- RbBe4As3 (space group P4/mmm, #123): r²SCAN cell volume per atom 18.1 Å^3/atom
- Ru2CoAl3 (space group P-3m1, #164): GGA-PBEsol cell volume per atom 12.6 Å^3/atom
- La2GaSi2Ge (space group P-6m2, #187): r²SCAN cell volume per atom 22.7 Å^3/atom
- tetragonal PbTiO3 (space group P4mm), +2% biaxial strain in the (110) plane: r²SCAN cell volume per atom 13.7 Å^3/atom [lab value: unstrained PbTiO3 (P4mm): volume 12.66 Å³/atom (90 K, diffraction)]
- Mg4IrRhSn2 (space group P-6m2, #187): GGA-PBEsol cell volume per atom 19.0 Å^3/atom
- Mn3HgTe4 (space group R3m, #160): r²SCAN (remark: not the ground state) cell volume per atom 33.1 Å^3/atom
- WPt2Cu (space group Pmmm, #47): HISS+SOC cell volume per atom 14.2 Å^3/atom
- FrNa2AsS4 (space group I-42m, #121), ε_biax = +2.25% in the (100) plane: PET-MAD-S 1.6 (machine-learned potential) cell volume per atom 30.3 Å^3/atom
- Re2S2TeSe (space group Imm2): WC cell volume per atom 19.9 Å^3/atom
- Zr2TiPd3Zn6 (space group Imm2, #44): r²SCAN cell volume per atom 15.5 Å^3/atom
- NaAgHgGeSSe3 (space group P1, #1), ε_biax = +2% in the (010) plane: r²SCAN cell volume per atom 26.8 Å^3/atom
- ZnCdSe2 (space group Cmmm, #65): WC cell volume per atom 27.2 Å^3/atom
- Ca4Po3Te (space group Pm-3m, #221), ε_biax = +2.4% in the (001) plane: PET-MAD-S 1.6 (machine-learned potential) cell volume per atom 35.4 Å^3/atom
- chalcopyrite CuBSe2 (space group I-42d, #122): rVV10 cell volume per atom 17.7 Å^3/atom
- LaScInN3 (space group Imm2, #44): mBEEF cell volume per atom 15.1 Å^3/atom
- Ag2In2SeS3 (space group C2), +1.5% biaxial strain in the (001) plane: HSE12 cell volume per atom 25.8 Å^3/atom
- Cd2Zn3S2Te3 (space group R3m, #160): N12 cell volume per atom 26.8 Å^3/atom
- Ta3TiW4 (space group P4/mmm, #123): PET-OMAD-S (machine-learned potential) cell volume per atom 16.3 Å^3/atom
- AgZnAsO4 (space group I-4, #82), ε_biax = +0.75% in the (001) plane: MACE-MPA-0 (machine-learned potential) cell volume per atom 15.8 Å^3/atom
- WCu4 (space group C2/m, #12): optB88-vdW cell volume per atom 13.1 Å^3/atom
- AgSO4 (space group I-4, #82): r²SCAN cell volume per atom 13.5 Å^3/atom
- Si3C2Ge (space group I-4m2, #119), ε_biax = +3% in the (100) plane: HSE cell volume per atom 13.6 Å^3/atom
- Cd3HgS2Se2 (space group R3m, #160): GGA-PBEsol cell volume per atom 26.5 Å^3/atom
- LiFeSn2O6 (space group R3, #146): r²SCAN (remark: not the ground state) cell volume per atom 11.1 Å^3/atom
- BaAgSeF (space group P4/nmm): HSE cell volume per atom 22.6 Å^3/atom
- LiMgInO3 (space group Imm2, #44): GGA-PBEsol cell volume per atom 10.3 Å^3/atom
- CuAl3 (space group C2/m, #12): r²SCAN cell volume per atom 14.7 Å^3/atom
- NaLiCdSnTe4 (space group I-4, #82): vdW-DF-cx cell volume per atom 35.2 Å^3/atom
- Sn4S2TeSe (space group Pm, #6): DFT-LDA cell volume per atom 25.4 Å^3/atom
- CuHg2AlTe4 (space group Cm): HISS cell volume per atom 30.9 Å^3/atom
- Mg2ScSn (space group P4/mmm), at 2 GPa: LAK cell volume per atom 21.5 Å^3/atom
- MgZn3Se2STe (space group Pm, #6): rMS-RPBEl cell volume per atom 24.8 Å^3/atom